compound  space group  case  theory  volume [Å³/atom]  observed
fcc iridium  -  +0.8% biaxial strain parallel to (111)  r²SCAN+D3(BJ)  14.2  unstrained Ir (Fm-3m): volume = 14.15 Å³/atom (diffraction)
Nb2Ni3RhAl6  I4mm  at 20 GPa  PET-MAD-S 1.6 (machine-learned potential)  12.3  -
Au1 La1 Te1  P4/nmm, #129  -  HSE06  29.1  -
Y2Ir2Zn  Immm  -  PBEsol  19.5  -
Ba3 Ca1  P-6m2, #187  -  SevenNet-0 (machine-learned potential)  59.0  -
MgC<sub>2</sub> (magnesium dicarbide)  C2/m, #12  -  r2SCAN  12.0  -
Ba2 Cd3 Ge4 Mg1  C222, #21  -  vdW-DF3-opt1  24.3  -
Ga3 Rh2 Ru1  P4/mmm, #123  -  optB88-vdW  14.1  -
Al2TaNbO8  Immm  -  r2SCAN  10.3  -
Ge3 Sn4  R3m, #160  -  LDA  28.1  -
Br1 Cl3 Cs2 I2 Pb2  Amm2, #38  -  r2SCAN  40.3  -
Ge1 Sn1  C2/m, #12  -  PBEsol  28.5  -